formula; space group; system; method; remark; result; expt.
Na2BiSbO6; R3; -; PBE+D3; -; calculated minimum direct energy gap 1.875 eV; -
monoclinic AlGa3O6 (aluminum gallium oxide); Cm; ε_biax = -0.75% in the (001) plane; optB88-vdW; -; calculated E_g 2.77 eV; Al0.5Ga1.5O3 (alloy, monoclinic beta, C2/m): band gap = 5.15 eV (film, XPS energy loss onset)
Cs2InYBrCl5; I4mm; -; DFT-PBE; -; E_form -1.94 eV per atom; -
Hf3S5Se; -; freestanding sheet, biaxial in-plane strain ε = +1.5%; DFT (LDA); -; m_h* (harmonic average over directions) 0.228 m₀; -
orthorhombic W-Mn compound WMn; Cmmm; shear strain of +2.25% between the [100] and [001] directions; DFT (LDA); -; "DOS at the Fermi level 0.909 states/eV per atom; average band velocity magnitude at E_F 4.406 10⁵ m/s; degree of spin polarisation around E_F 38.49 %; largest single-site spin moment (m_max) 1.284 μ_B; strain energy 3.042 meV per atom; stress in shear 3.245 GPa"; -
Ga2AlPSb2; P3m1; -; DFT-PBEsol; doubtful: it includes the strain energy of another functional's geometry; E_form -0.16 eV per atom; -
rhombohedral Fe-Ni compound FeNi; R-3m; -; DFT-PBEsol; -; volume 10.8 Å^3/atom; FeNi (P4/mmm): volume = 11.49 Å³/atom (diffraction)
orthorhombic Ba3SrZr2O8 (barium strontium zirconium oxide); Amm2; -; WC; doubtful; electron effective mass 0.53 m₀; -
tetragonal MgSnO2 (magnesium tin oxide); P4mm; -; vdW-DF2; -; m_h* (harmonic average over directions) 1.875 m₀; -
monoclinic PdPtSe2 (palladium platinum selenide); C2/m; -; DFT (LDA); -; density of electronic states g(E) within roughly 0.2 eV on either side of the Fermi level 0.561 states/eV per atom; -
Ti2TaNbSi2Ge2; Pmm2; +2% biaxial strain in the (010) plane, other dimensions held; DFT-PBEsol; -; calculated E_g 0.00 eV; -
rhombohedral LaScO3 (lanthanum scandium oxide); R-3c; -; HSEsol; -; calculated minimum direct energy gap 5.794 eV; LaScO3 (Pnma): band gap = 6.0 eV (onset of optical conductivity)
cotunnite SrF2; -; shear strain of +3.6% between the [001] and [010] directions; DFT-PBE; without LO-TO splitting; top zone-centre optical mode 355 1/cm; unstrained SrF2 (fluorite, Fm-3m): highest zone-centre phonon = 383 cm⁻¹ (300 K)
Sn6SeTe5; P2/m; -; DFT-r2SCAN; -; E_form -0.28 eV per atom; -
orthorhombic Mo2STe3; Imm2; ε_biax = -0.5% in the (010) plane; r2SCAN+rVV10; -; "strain energy 0.758 meV per atom; average in-plane normal stress (+ tensile, − compressive) -0.897 GPa"; -
tetragonal Hf2NbCN2; I4mm; -; PET-OMat-S (machine-learned potential); -; "Hill-averaged shear modulus G_H 148.5 GPa; VRH-averaged elastic modulus E 373.4 GPa; elastic constant C11 453.1 GPa; elastic constant C12 203.9 GPa; elastic constant C13 126.6 GPa; elastic constant C33 492.4 GPa"; -